Compound & Symmetry & System & Functional & V/N [Å3/atom] & expt. \\
\hline
rhombohedral B3 Be3 F4 Na1 O9 Sr3 & R3m & - & HSEsol & 11 & volume = 11.38 Å³/atom (93 K, diffraction) \\
hexagonal Ag1 Al72 La23 & P-6m2 & - & r²SCAN & 22 & - \\
Rb2VO3 & Cmcm & - & r2SCAN+U & 17 & - \\
hexagonal Ca3 In4 Ni8 & P63mc & - & PBEsol & 17 & volume = 17.55 Å³/atom (diffraction) \\
BaMnCuAs2 & P4/nmm & - & r²SCAN & 22 & - \\
hexagonal Cu1 Nd3 Se7 Sn1 & P63 & - & HSE06 & 26 & - \\
rhombohedral F6 Mg1 Pd1 & R-3 & - & r2SCAN+rVV10 & 12 & volume = 12.06 Å³/atom (diffraction) \\
Te1 Zn1 & - & non-spin-polarized & r2SCAN+rVV10 & 28 & Te1 Zn1 (F-43m): volume = 28.22 Å³/atom (diffraction) \\
monoclinic S3 Sb1 Sc1 & P21/m & - & r²SCAN & 24 & - \\
Zr4Re2N & Fd-3m & - & r²SCAN & 17 & - \\
orthorhombic Dy4 Ru1 Te1 & Pnma & - & r²SCAN & 26 & - \\
trigonal As1 Cs1 O6 Te1 & P312 & - & HSE06 & 17 & - \\
hexagonal La1 Mg2 P3 Zn1 & P63/mmc & - & HSE06 & 23 & - \\
Cu2BeGeTe4 & I-4 & - & HSE06+D3 & 24 & - \\
orthorhombic Pt1 Ta1 Te5 & Cmcm & - & r2SCAN+rVV10 & 28 & - \\
triclinic C54 Ge1 Ti26 Zr27 & P-1 & - & r²SCAN & 12 & - \\